Calculated properties

AlGaIn2O6 (P-6m2), external pressure of 20 GPa by PBE0-1/3 => calculated smallest direct gap 6.163 eV
RbC (P-62m) by AM05 => calculated smallest direct gap 3.373 eV
Sr2SSe (R-3m) by rSCAN => calculated smallest direct gap 3.234 eV
Al2SrO4 (Pnma), external pressure of 10 GPa by HSE06 => calculated smallest direct gap 6.324 eV [measured: Al2SrO4 (P21) at ambient pressure: optical gap 6.5 eV (onset of fundamental absorption in VUV spectra)]
Zn3Hg2Cd3S8 (P3m1), ε_biax = -2% in the (0001) plane by HSE06 => calculated smallest direct gap 1.540 eV, energy relative to the unstrained cell 6.312 meV/atom, mean in-plane stress, positive in tension -2.188 GPa
Al5As4Sb (I-4), under uniaxial strain of -0.8% in the [001] direction by DD-RSH-CAM => calculated smallest direct gap 2.434 eV
SnCuY3S7 (P6_3), ε_biax = +2% in the (0001) plane by HSE06 => calculated smallest direct gap 2.750 eV
Ga3P2As (C2/m) by HSE12 => calculated smallest direct gap 1.915 eV
Lu2O2Te (P-3m1), ε_biax = -0.5% in the (10-10) plane by SCAN+rVV10 => calculated smallest direct gap 0.623 eV
Sr2CN2F2 (P-3m1), +1% uniaxial strain along [1-100], other dimensions held by HISS => calculated smallest direct gap 5.534 eV, energy relative to the unstrained cell 0.520 meV/atom, uniaxial stress, positive in tension 0.990 GPa
ZnCd3Se3Te (Cm), under uniaxial strain of +1.5% in the [100] direction by HSE06 => calculated smallest direct gap 1.274 eV, energy relative to the unstrained cell 1.019 meV/atom, uniaxial stress, positive in tension 0.756 GPa
AgLi2NaI4 (I-42m), under uniaxial strain of -3% in the [110] direction by TPSSh => calculated smallest direct gap 4.071 eV